| Formula | Space group | Case | measured | Method | Electron-phonon coupling constant λ |
|---|---|---|---|---|---|
| pyrite CuS2 | - | - | electron–phonon coupling constant = 0.47 (by McMillan's formula, from Tc and the Debye temperature) | linear response in PBEsol | 0.49 |
| Cu8In | I4/mmm | - | - | linear response in r2SCAN | 0.20 |
| BaCa6Mg6 | R3m | spin-orbit: if heavy | - | linear response in r2SCAN | 0.31 |
| Sc5CO5 | C2/m, No. 12 | - | - | linear response in r2SCAN | 0.26 |
| Sr3Ni4Cu2P6 | Immm | - | - | linear response in r2SCAN | 0.52 |
| Ru2CaSiC | Cmcm, No. 63 | - | - | linear response in r2SCAN | 0.83 |
| Tc2RuAl2B2 | Cmmm | spin-orbit: if heavy | - | linear response in r2SCAN | 0.35 |
| zirconium nitride (Zr5N4) | I4/m, No. 87 | - | - | linear response in r2SCAN | 0.83 |
| titanium oxide (Ti5O) | C2/m, No. 12 | spin-orbit: if heavy | - | linear response in r2SCAN | 0.41 |
| scandium nitride (Sc8N5) | R-3m, No. 166 | - | - | linear response in r2SCAN | 0.32 |
| Ti4BN2 | Cmcm, No. 63 | spin-orbit: if heavy | - | linear response in r2SCAN | 0.41 |
| Y3As2Te | P-3m1, No. 164 | - | - | linear response in r2SCAN | 0.16 |